DFT results

According to r²SCAN, Ti4CaP6O24 (space group #148) has a calculated widest gap near the Fermi level of 3.305 eV and a calculated gap between filled and empty levels of 3.305 eV.

According to PBE, the point defect Pb_{Bi} in tetragonal scheelite VBiO4 (1 in 4) has a calculated widest gap near the Fermi level of 1.706 eV and a calculated gap between filled and empty levels of 0.000 eV.

At the HSE06 level, a neutral S vacancy (next to 4 Cd) in Cd2HgS2Se (space group P3m1) (24-atom cell) shows a calculated widest gap near the Fermi level of 1.110 eV and a calculated gap between filled and empty levels of 1.110 eV.

According to PBEsol, the point defect C_{N} (next to 3 Ga and 3 Sc) in ordered Sc0.75Ga0.25N (space group #166) (1 in 16) has a calculated widest gap near the Fermi level of 0.308 eV and a calculated gap between filled and empty levels of 0.000 eV.

According to r²SCAN, S substituting for O in CsO (space group Immm) (1 in 16) has a calculated widest gap near the Fermi level of 2.051 eV and a calculated gap between filled and empty levels of 2.051 eV.

At the r²SCAN level, the neutral point defect V_{Si} (site 1 of 3) in Si6GeC5 (space group #157) (36-atom cell) shows a calculated widest gap near the Fermi level of 0.920 eV and a calculated gap between filled and empty levels of 0.054 eV.

According to HSE06, ordered W0.5Mo0.5Se0.5Te1.5 (space group #156) has a calculated widest gap near the Fermi level of 1.117 eV and a calculated gap between filled and empty levels of 1.117 eV.

At the HSEsol level, the point defect Ge_{Al} in AlInS3 (space group #155) (1 in 6) shows a calculated widest gap near the Fermi level of 0.973 eV and a calculated gap between filled and empty levels of 0.000 eV.

At the HSE06@PBE level, WSSe (space group #156) shows a calculated widest gap near the Fermi level of 1.282 eV and a calculated gap between filled and empty levels of 1.282 eV. As measured, WSSe (P3m1) has an optical gap of 1.84 eV (film, 1 layer, photoluminescence band centre).

According to HSE06, ordered AlP0.5As0.5 (space group #160) (under -1% of biaxial strain in the (0001) plane ({111} on the underlying cubic axes)) has a calculated widest gap near the Fermi level of 1.952 eV and a calculated gap between filled and empty levels of 1.952 eV.

According to LAK, La substituting for Sc in ScBiO3 (space group R3c) (1 in 6) has a calculated widest gap near the Fermi level of 3.304 eV and a calculated gap between filled and empty levels of 3.304 eV.

At the mBJ level, TiCoSb (space group R3m) (under -2% of biaxial strain in the (111) plane (on the ordered crystal's own axes)) shows a calculated widest gap near the Fermi level of 0.998 eV and a calculated gap between filled and empty levels of 0.998 eV.

According to r²SCAN, the point defect Mn_{Fe} in a sheet of H2FeO2 (1 in 7) (remark: doubtful: the cells may differ in a second way, such as a distortion that only some of them made, so their differences needn't come from the stated change) has a calculated widest gap near the Fermi level of 0.709 eV and a calculated gap between filled and empty levels of 0.410 eV.

According to r2SCAN+D3(BJ), Mo4S4SeTe3 (space group Pm) has a calculated widest gap near the Fermi level of 0.871 eV and a calculated gap between filled and empty levels of 0.871 eV.

At the r2SCAN+D3(BJ) level, Zr substituting for Sc in ScCl3 (space group R-3) (12.5% Zr) shows a calculated widest gap near the Fermi level of 3.602 eV.

At the PBE level, ordered KBr0.5Cl0.5 (space group #123) shows a calculated widest gap near the Fermi level of 4.491 eV and a calculated gap between filled and empty levels of 4.491 eV.

According to LDA, ordered Ga0.875Al0.125As (space group #6) has a calculated widest gap near the Fermi level of 0.397 eV and a calculated gap between filled and empty levels of 0.397 eV.

At the r²SCAN level, N substituting for O (site 2 of 2) in BaZrO3 (space group I4/mcm) (16.7% N) shows a calculated widest gap near the Fermi level of 1.915 eV and a calculated gap between filled and empty levels of 0.000 eV. As measured, undoped BaZrO3 (cubic perovskite, Pm-3m) has a band gap of 5.3 eV.

At the GFN1-xTB (tight binding) level, 6H-GeC (space group #186) shows a calculated widest gap near the Fermi level of 3.017 eV and a calculated gap between filled and empty levels of 3.017 eV.

According to HSE03, the point defect Zn_{Al} in ordered InGa0.5Al0.5O3 (space group #187) (1 in 4) has a calculated widest gap near the Fermi level of 2.614 eV, a calculated gap between filled and empty levels of 0.129 eV, a net spin moment of the cell of 1 μB and a largest spin moment on one atom of 0.204 μB.

According to HSE06@PBE, the point defect Ca_{Cd} in CdSr3F8 (space group #221) (1 in 4) has a calculated widest gap near the Fermi level of 7.097 eV and a calculated gap between filled and empty levels of 7.097 eV.

According to PBEsol, the neutral point defect V_{O} (site 2 of 5) in TaPb2AlO6 (space group #25) (40-atom cell) has a calculated widest gap near the Fermi level of 1.194 eV and a calculated gap between filled and empty levels of 0.000 eV.

According to LDA, the point defect Se_{P} in Al3PSb2 (space group #119) (1 in 5) has a calculated widest gap near the Fermi level of 0.713 eV and a calculated gap between filled and empty levels of 0.000 eV.

At the LDA+U level, the neutral point defect Cu_{i} in ordered In0.25Ga0.25Al0.5N (space group #6) (32-atom cell) shows a calculated widest gap near the Fermi level of 1.614 eV and a calculated gap between filled and empty levels of 0.000 eV.

According to HSE06@PBE, the neutral point defect V_{Se} (site 6 of 6) in ordered W0.5Mo0.5Se1.5Te0.5 (space group #156) (36-atom cell) has a calculated widest gap near the Fermi level of 0.825 eV and a calculated gap between filled and empty levels of 0.825 eV.

At the optB86b-vdW+U level, the point defect Ce_{Y} in AlIn2YO6 (space group #146) (25% Ce) shows a calculated widest gap near the Fermi level of 1.464 eV and a calculated gap between filled and empty levels of 0.897 eV.

According to RPBE, the point defect Zn_{Li} in ilmenite-type LiAsO3 (space group #148) (25% Zn) has a calculated widest gap near the Fermi level of 2.807 eV and a calculated gap between filled and empty levels of 0.000 eV.

At the PBEsol level, the neutral point defect V_{Ti} in TiO2-II (space group #60) (24-atom cell) shows a calculated widest gap near the Fermi level of 2.177 eV and a calculated gap between filled and empty levels of 0.000 eV. In experiments on TiO2 (Pbcn), the band gap is 3.18 eV (powder, nanostructure, valence-loss EELS and UV-VIS diffuse reflectance).

According to PBEsol, N substituting for O in calcite-type InBO3 (space group R-3c) (4.17% N) (remark: doubtful) has a calculated widest gap near the Fermi level of 1.635 eV. When undoped InBO3 (R-3c) is measured, the band gap is 5.4 eV (powder).

At the PBEsol level, the neutral point defect V_{O} (site 1 of 2) in SiO2 (space group #182) (36-atom cell) shows a calculated widest gap near the Fermi level of 5.318 eV and a calculated gap between filled and empty levels of 5.318 eV. Experimentally, undoped SiO2 (quartz, P3121) has a band gap of 9.0 eV (approximate).

At the HSE06 level, a neutral H interstitial in WMoS2Te2 (space group P-6m2) (24-atom cell) shows a calculated widest gap near the Fermi level of 0.468 eV, a calculated gap between filled and empty levels of 0.000 eV, a net spin moment of the cell of 1 μB and a largest spin moment on one atom of 0.241 μB.

At the HSE06@PBE level, a neutral Se vacancy (site 5 of 5) in In2Ga6Se5S3 (space group P3m1) (48-atom cell) shows a calculated widest gap near the Fermi level of 1.002 eV and a calculated gap between filled and empty levels of 1.002 eV.